* Ga3AlSe4 (P63mc), neutral Se vacancy (site 4 of 4), 48-atom cell, from the pure elements: optB88-vdW (remark: doubtful: it includes the strain energy of another functional's geometry) defect formation energy 2.5 eV
* HfS<sub>3</sub>Se<sub>3</sub>Zr<sub>2</sub> (Cm, No. 8): r2SCAN+D3(BJ) theoretical band gap 0.9 eV
* FeMn<sub>5</sub>Ni<sub>6</sub> (C2/m, No. 12): hybrid DFT (HSE06) density of states within about 0.4 eV of the Fermi level 0.305 states/eV per atom, spin polarisation near the Fermi level -30.02 %, largest spin moment on one atom 3.770 μB
* Ge<sub>2</sub>IrTi<sub>2</sub>(100) surface (P4/mnc, No. 128), thickness t = 12.8 Å: hybrid DFT (HSE06) work function 3.9 eV
* In4Al4As3Sb5 (Cm), neutral In interstitial, 32-atom cell: DFT (LDA) theoretical gap between filled and empty levels 0.000 eV
* nickel carbodiimide (Cmcm, No. 63), neutral antisite C on the N sublattice (CN), relative to the pure elements, supercell of 32 atoms: DFT (r2SCAN) (remark: doubtful: it includes the strain energy of another functional's geometry) defect formation energy 2.5 eV
* Ba<sub>2</sub>LiO<sub>6</sub>Pt (Fm-3m, No. 225), neutral vacancy on the Ba sublattice (VBa), 40-atom simulation cell: LAK density of states within about 0.4 eV of the Fermi level 0.754 states/eV per atom
* C<sub>4</sub>Hf<sub>4</sub>Zr (I4/m, No. 87), Si incorporated on the C sublattice (SiC), substitution level 1/16: PET-OMat-S (machine-learned potential) substitution energy 2.8 eV
* Au14CuIn (Amm2), neutral Au vacancy (site 4 of 7), 32-atom cell, from the pure elements: PET-MAD-S 1.6 (machine-learned potential) defect formation energy 0.3 eV
* Ir<sub>4</sub>MgSb<sub>3</sub>Sr<sub>2</sub> (C222, No. 21), Pt incorporated on the Ir sublattice (PtIr) (site 1 of 3), substitution level 1/12: DFT (r2SCAN) density of states within about 0.4 eV of the Fermi level 0.516 states/eV per atom
* InSb<sub>2</sub>Se<sub>2</sub>Te<sub>2</sub> (P2/m, No. 10): MS1 density of states within about 0.4 eV of the Fermi level 0.344 states/eV per atom
* zircon-type scandium vanadate(110) surface, thickness t = 4.8 Å: hybrid DFT (HSE06) theoretical band gap 4.4 eV [experimental value: bulk ScVO4 (I41/amd): optical gap 3.49 eV (77 K, lowest band of the luminescence excitation spectrum)]
* Cu8P (I4/mmm): DFT (LDA) (remark: doubtful: it includes the strain energy of another functional's geometry) energy of formation 0.0 eV per atom
* AuNbSe<sub>2</sub>(10-10) surface (P6<sub>3</sub>/mmc, No. 194), thickness t = 8.9 Å: HSE12s+SOC (remark: doubtful) work function 4.4 eV
* PtSr<sub>3</sub> (P312, No. 149): optB88-vdW density of states within about 0.4 eV of the Fermi level 0.469 states/eV per atom
* TiB (Cmcm), (100) surface, 6.5 Å film: DFT (PBEsol) density of states within about 0.2 eV of the Fermi level 0.674 states/eV per atom
* CuH<sub>6</sub>IrK<sub>2</sub>(11-20) surface (P-3m1, No. 164), thickness t = 5.6 Å: HSEsol theoretical band gap 2.9 eV
* TiCoSi (P-62m), Pt substituting for Si (next to 3 Co and 6 Ti), 1 in 9: DFT (r2SCAN) lattice constant a 6.129 Å, lattice constant c 3.571 Å, mean distance from the doped site to its 9 nearest neighbours 2.556 Å, change in volume per atom 1.568 %
* GeSeSnTe(010) surface (R3m, No. 160), thickness t = 6.3 Å: DFT (r2SCAN) (remark: doubtful: it includes the strain energy of another functional's geometry) surface energy 0.3 J/m²
* CaPdAgSi2 (I-4m2): PET-OMAD-S (machine-learned potential) energy of formation -0.6 eV per atom
* AgNbSe₃ (1 0 0) (#63), 3.5 Å film: HISS theoretical band gap 1.7 eV
* Al<sub>3</sub>Ni<sub>5</sub> (Cmmm, No. 65), Pd incorporated on the Ni sublattice (PdNi) (next to 6 Al and 6 Ni), substitution level 1/20: DFT (PBEsol) substitution energy -0.2 eV
* Ge<sub>7</sub>Si<sub>3</sub>Sn<sub>6</sub> (Pm, No. 6), neutral antisite Sn on the Ge sublattice (SnGe) (site 2 of 7), 32-atom simulation cell: hybrid DFT (HSE06) theoretical gap between filled and empty levels 0.000 eV
* YNi2Ge (P63/mmc), (10-10) surface, 7.0 Å film: hybrid DFT (HSE06) (remark: doubtful: it includes the strain energy of another functional's geometry) surface energy 1.9 J/m²
* Sr4O3F2 (C2/m), (010) surface, 5.4 Å film: hybrid DFT (HSE06) theoretical band gap 2.5 eV
* AuCuPt<sub>2</sub> (P6<sub>3</sub>/mmc, No. 194), Zn incorporated on the Cu sublattice (ZnCu), 25% Zn-doped: SG4 density of states within about 0.4 eV of the Fermi level 0.575 states/eV per atom
* AlPtY<sub>4</sub>Zn<sub>2</sub> (R-3m, No. 166): DFT (PBEsol) (remark: without LO-TO splitting) top optical phonon 249 cm⁻¹
* Se<sub>6</sub>TeTi<sub>2</sub> (C2/m, No. 12), sheet, 1 ML: rVV10 cleavage energy 0.4 J/m²
* Al<sub>5</sub>FeMn<sub>4</sub> (P4/mmm, No. 123), neutral vacancy on the Al sublattice (VAl) (site 1 of 3), 40-atom simulation cell: PBEsol+DMFT largest lasting moment of a d shell in the paramagnet 2.533 μB, largest instantaneous moment of a d shell 2.946 μB
* Fe<sub>5</sub>PdPt<sub>4</sub> (C2/m, No. 12), neutral antisite Pd on the Pt sublattice (PdPt) (next to 8 Fe and 4 Pt), relative to the pure elements, supercell of 30 atoms: OFR2 (remark: doubtful: it includes the strain energy of another functional's geometry) defect formation energy 0.3 eV
* weissbergite (TlSbS2) (P-1), (100) surface, 8.6 Å film: DFT (LDA) ionization potential 5.3 eV
* CoIrZn (I4mm, No. 107): DFT (PBEsol) lattice constant a 2.662 Å, lattice constant c 10.63 Å